According to PBEsol, Cd₄HgS₅ (R3m) has a me* of 0.07 mₑ.
At the PBE level, the (1 1 0) surface of zinc-blende MgTe (9.2 Å thick layer) shows an electron affinity of 3.29 eV.
According to LDA, the (1 0 0) surface of RuB₂ (Pmmn) (7.1 Å thick layer) has a calculated bandgap of 0.00 eV. Experiment gives bulk RuB2 (orthorhombic layered, puckered boron honeycomb, Pmmn) a band gap of 0 eV (metallic, no gap).
At the revPBE level, a neutral vacant Te site (next to 3 Mo) in MoTaTe₄ (P-6m2) (supercell size: 24 atoms) (remark: doubtful: the cells may differ in a second way, such as a distortion that only some of them made, so their differences needn't come from the stated change) shows a density of electronic states g(E) within roughly 0.4 eV on either side of the Fermi level of 0.564 states/eV per atom.